First-principles data

| Crystal | Symmetry | Case | Method | Remark | Result | experimental value |
|---|---|---|---|---|---|---|
| MgAu8 | P-31m | (2-1-12) surface | DFT-r2SCAN | - | surface energy 0.95 J/m2 | - |
| CrB-type NiB | - | (0 1 0) facet | RPBE | - | adsorption energy of H by RPBE 0.05 eV | - |
| Ba₂Ge | Pnma | - | DFT-r2SCAN | - | density 4.92 g/cm³; energy above competing phases -67 meV/atom; cohesive energy 3.29 eV/atom | - |
| h⁺ in SnO₂ (rutile) at +1% and −1% strain | - | - | VASP (tuned hybrid, single points) | - | self-trapping energy 0.272 eV; hopping barrier 0.362 eV; optical depth 1.79 eV | - |
| HfO2: polar orthorhombic HfO2 with 1 N, 1 Zr and 1 H added, and 1 Hf and 1 O removed, structure 19762b | - | - | DFT-r2SCAN | - | energy from the start -0.43 eV | - |
| calcite-type AlBO₃ | R-3c | - | DFT-r2SCAN | - | energy of formation -2.96 eV/atom | - |
| Al₆C₃N₂ | R-3m | - | DFT-HSE06 | - | net moment 0.00 μB/atom | - |
| germanium doped with 10^19.84 gallium atoms/cm³ and 10^20.7 tin atoms/cm³ at a growth temperature of 820 °C | - | - | VASP (PBEsol with hybrid band edges) | - | log10 of the holes per cm³ 19.84; log10 of the compensating charge per cm³ 12.32; supersaturation -0.189 eV | - |
| TlAlO2 | R32 | - | DFT-HSE06 | - | calculated band gap 3.47 eV | - |
| CoIrCl₆ | C2/c | (1 5 -1) facet, ISPIN = 1 | r²SCAN+rVV10 | - | surface energy 0.87 J/m2 | - |
| MgTiW₃N₆ | P-31m | - | DFT-HSE06 | - | net moment 0.00 μB/atom | - |
| Th3P4-type Pa₃As₄ | - | (1 0 0) facet, differently terminated | DFT-PBE | - | surface energy 1.32 J/m2 | - |
| CaF2-type PtAl₂ | - | (1 1 1) facet | DFT-r2SCAN | - | work function 4.19 eV | - |
| Ga₃InAs₂Sb₂-on-Ga₃InAs₄ stack (Ga₃InAs₄ strain −1.2%, cation-first sequence) | - | - | DFT-PBEsol | - | size of the barrier's strain 4.89 % | - |
| Hg₂CrO₅ | C2/m | neutral vacant O site (VO), O-rich limit | DFT-r2SCAN | - | defect formation energy 1.40 eV | - |
| chalcopyrite CuAlSe₂ | - | - | r²SCAN+rVV10 | - | density 4.83 g/cm³; energy above competing phases -35 meV/atom; cohesive energy 4.06 eV/atom | density = 4.7 g/cm³ (chalcopyrite) |
| H–Si–S–Si–Br dimers at −2% strain | - | - | DFT-PBE | - | strain and crowding energy 0.53 eV per dimer; ionisation energy 5.37 eV | - |
| CuZn3Te4 | Pmn21 | - | DFT-PBE | - | energy of formation -0.33 eV/atom | - |
| Pt₃TlGa₂ | P6/mmm | - | DFT-PBE | - | energy of formation -0.35 eV/atom | - |
| HgTiO3 | R-3c | (01-15) surface | r²SCAN+rVV10 | - | semilocal ionisation energy 6.26 eV; semilocal electron affinity 4.43 eV | - |
| SrAuBi | P6₃mc | - | r²SCAN+rVV10 | - | volume 29.1 Å³/atom | SrAuBi (P63/mmc): volume = 28.80 Å³/atom (diffraction) |
| CrOCl | Pmmn | compare: mixture | PBE against the same mixture | - | energy in PBE above the mixture of its competing phases 24 meV per atom | - |
| TaMoC₂ | R-3m | - | r²SCAN+rVV10 | - | energy of formation -0.30 eV/atom | - |
| aluminum-doped 4H-SiC with a doping concentration of 10^18.3 cm⁻³, grown at 1350 °C, an anion share of 1 and a hydrogen pressure of 10^−1 bar | - | - | HSE06 defect energies in mass action | hydrogen from H2 or its compound with the anion, whichever gives it the lower chemical potential | log10 of the holes per cm³ 17.26; log10 of the compensating charge per cm³ 13.05; log10 of the solubility per cm³ 18.95; supersaturation -0.399 eV | - |
| RbI₂ | P4/mmm | - | DFT-HSE06 | - | calculated band gap 2.23 eV | - |
| SrCd₂Br₆ | C2/m | (0 0 1) facet | HSE06, with the vacuum from r²SCAN+rVV10 | - | ionisation energy by HSE06 8.00 eV; electron affinity by HSE06 3.88 eV | - |
| HfPd₃ | Pm-3m | - | DFT-r2SCAN | - | volume 15.8 Å³/atom | HfPd3 (P63/mmc): volume = 15.57 Å³/atom (diffraction) |
| Ba3PbN | Pm-3m | - | r²SCAN+rVV10 | the magnetic order is undecided | largest atomic moment 0.30 μB; magnetisation 0.06 T; size of the spin polarisation at Fermi level 81 %; lead of parallel spins over the best other order 3 meV per magnetic atom | - |
| Pb₃AuS₄ | I4/mmm | - | r²SCAN+rVV10 | - | energy of formation -0.50 eV/atom | - |
| YbCu₂ | P6₃/mmc | - | DFT-r2SCAN | - | volume 16.2 Å³/atom | YbCu2 (Imma): volume = 18.22 Å³/atom (diffraction) |
| La4NiN | C2/m | (001) surface, no spin | DFT-r2SCAN | - | surface energy 0.71 J/m2 | - |
| NaLi₄H₅ | R-3m | - | DFT-r2SCAN | - | binding energy of a hydrogen-like donor 67.54 meV; orbital radius of a hydrogen-like donor 8.1 Å; static permittivity that screens a point charge 12.6 | - |